Simulation summary

KB3O5 in P21/c | r2SCAN0 | a-axis lattice constant 9.271 Å | cell parameter along the b axis 6.620 Å | lattice constant c 21.014 Å | crystallographic angle β 94.37 °
rock-salt LiI | r2SCAN+D3 | cell volume per atom 26 Å^3/atom [experiment: volume = 27.00 Å³/atom (diffraction)]
BaMn2P2 in I4/mmm | optB86b-vdW | cell volume per atom 18 Å^3/atom [experiment: volume = 21.29 Å³/atom (diffraction)]
AuCl3 in P21/c | HSEsol | a-axis lattice constant 6.828 Å | cell parameter along the b axis 11.162 Å | lattice constant c 6.624 Å | crystallographic angle β 114.85 ° [experiment: a = 6.57, b = 11.04, c = 6.44 Å (X-ray cell quoted from Acta Cryst. 11, on the paper's own axes)]
hcp Er | r2SCANh (remark: perhaps far from converged in the k-mesh) | single-crystal elastic constant C33 97.2 GPa | single-crystal elastic constant C44 34.2 GPa | single-crystal elastic constant C66 32.6 GPa [experiment: C33 = 84.7 GPa (single crystal), C44 = 28.1 GPa (hcp, single crystal, 298 K, adiabatic)]
Tl2S in R3 | HSE06 (remark: it relaxed far from the starting structure) | heat of formation -0.4 eV/atom [experiment: Tl2S (anti-CdI2 type): formation enthalpy = -97 kJ/mol]
monoclinic Na3AlF6 | vdW-DF3-opt2 | heat of formation -3.3 eV/atom [experiment: formation enthalpy = -3301.2 kJ/mol]
Tl2CdSnSe4 in I-42m, at the r2SCAN+rVV10 geometry | CAM-B3LYP | calculated lowest direct bandgap 3.49 eV [experiment: band gap = 1.39 eV (optical)]